Calculated properties

crystal; symmetry; system; method; remark; result; measured
Si; C2/m, no. 12; external pressure of 2 GPa; r2SCAN; -; minimum optical phonon frequency ω_min at the Γ point (imaginary modes negative) 91.88 cm⁻¹; -
GeSi10C; P3m1, no. 156; +0.75% isotropic strain within the (11-20) plane; GFN1-xTB (tight binding); -; volume per atom 20.4 Å^3/atom; -
La2Ag4Zn3In; Amm2, no. 38; -; HSE06; -; calculated VBM–CBM gap 0.00 eV; -
AlInGa4P4Sb2; C2; -; vdW-DF3-opt1; -; volume per atom 23.8 Å^3/atom; -
ordered Ga0.2Al0.8P; Imm2, no. 44; at the lattice parameters of GaAl4As5; DD-r2SCANH; -; calculated E_g (direct) 2.744 eV; -
CsBiS2; R-3m, no. 166; -; vdW-DF2; -; E_f -1.08 eV/atom; -
Na2LaScTe4; P2/m, no. 10; -; r2SCAN+rVV10; doubtful: it includes the strain energy of another functional's geometry; E_f -1.51 eV/atom; -
SnSe2; Pbcn, no. 60; -; MACE-MPA-0 (machine-learned potential); -; volume per atom 27.1 Å^3/atom; SnSe2 (P-3m1): volume = 25.73 Å³/atom (diffraction)
CaBi2S3O; Cm, no. 8; -; LDA; -; E_f -1.11 eV/atom; -
Zr2WGe2Si4; C222, no. 21; -; HSE06; -; D(E) averaged from about 0.2 eV below to about 0.2 eV above E_F 0.203 states/eV per atom; -
NiCu2; I4/mmm, no. 139; uniaxial strain ∥ [110]: -1.6%; HSE06; -; "D(E) averaged from about 0.2 eV below to about 0.2 eV above E_F 0.360 states/eV per atom; mean Fermi speed 8.359 10⁵ m/s; strain-induced change in total energy 0.704 meV atom⁻¹; uniaxial stress (tension positive) -1.224 GPa"; -
Sr2CuInO3Te; P4/nmm, no. 129; -; r2SCAN; -; hole conductivity effective mass (directional harmonic mean) 0.473 m₀; -
Al3P2Sb; I-4m2, no. 119; uniaxial strain ∥ [001]: +1%; r2SCAN; without LO-TO splitting; ω_max(Γ) 423 cm⁻¹; -
Heusler ZrPd2In; -; -; WC; -; "D(E) averaged from about 0.2 eV below to about 0.2 eV above E_F 0.675 states/eV per atom; mean Fermi speed 4.122 10⁵ m/s"; -
HfRh; P21/m, no. 11; -; HSE06; doubtful; calculated VBM–CBM gap 0.00 eV; HfRh (phase not stated): band gap = 0 eV (a metal, no gap)
CaLiSn; I4/mmm, no. 139; at the lattice parameters of CaLiBi; OFR2; doubtful; D(E) averaged from about 0.2 eV below to about 0.2 eV above E_F 0.688 states/eV per atom; -
Sc3CoAl4; Im-3m, no. 229; -; PBEsol; doubtful: the cell and its end members may not have kept one structure; energy relative to the composition-weighted average of ScAl and CoAl in their Pm-3m forms 252.0 meV atom⁻¹; -
ordered W0.5Mo0.5; Fd-3m, no. 227; -; PBEsol; doubtful; "D(E) averaged from about 0.2 eV below to about 0.2 eV above E_F 0.540 states/eV per atom; mean Fermi speed 4.886 10⁵ m/s"; -
BaSr3Cd4In4; Pm; -; PBEsol; -; volume per atom 28.9 Å^3/atom; -
Hf2TaNbGe2; P-4m2, no. 115; -; PBEsol; -; volume per atom 17.9 Å^3/atom; -
CuAgCoBr4; I-4, no. 82; -; r2SCAN; doubtful: two programs disagree under PBEsol; electron band mass 5.07 m₀; -
Li3Tl; Fm-3m, no. 225; +0.5% isotropic strain within the (111) plane; HSE06; -; minimum optical phonon frequency ω_min at the Γ point (imaginary modes negative) 180.1 cm⁻¹; -
NbWTe4; P2/m; -; PET-OMAD-S (machine-learned potential); doubtful: it includes the strain energy of another functional's geometry; E_f -0.13 eV/atom; -
BaGeS2; Pm; -; PBEsol+D3; -; hole conductivity effective mass (directional harmonic mean) 0.860 m₀; -
LaLiO2; P63/mmc, no. 194; -; r2SCAN; -; calculated VBM–CBM gap 3.58 eV; -
Ta3VO10; P1, no. 1; -; PBEsol; -; "mean clamped-ion dielectric constant 6.463; polarization-averaged long-wavelength refractive index 2.542"; -
La2SnN; R-3m; on the lattice of Y2SnN; BEEF-vdW; -; "D(E) averaged from about 0.2 eV below to about 0.2 eV above E_F 0.559 states/eV per atom; mean Fermi speed 3.908 10⁵ m/s"; -
hcp Co; P63/mmc, no. 194; uniaxial strain ∥ [1-100]: +1%; r2SCAN; doubtful; mean Fermi speed 3.609 10⁵ m/s; -
MgCdZn2S4; I-42m, no. 121; -; r2SCAN+D3(BJ); -; "mean clamped-ion dielectric constant 4.973; polarization-averaged long-wavelength refractive index 2.230; linear birefringence (e-ray index minus o-ray index) -0.005"; -
ZrPdAg; I4mm; -; PET-OMAD-S (machine-learned potential); without LO-TO splitting; ω_max(Γ) 197 cm⁻¹; -
CaZnOTe; P63mc, no. 186; -; SevenNet-0+D3(BJ) (machine-learned potential); -; volume per atom 21.2 Å^3/atom; -
MnCo2; Fd-3m, no. 227; -; MS0; -; volume per atom 12.0 Å^3/atom; -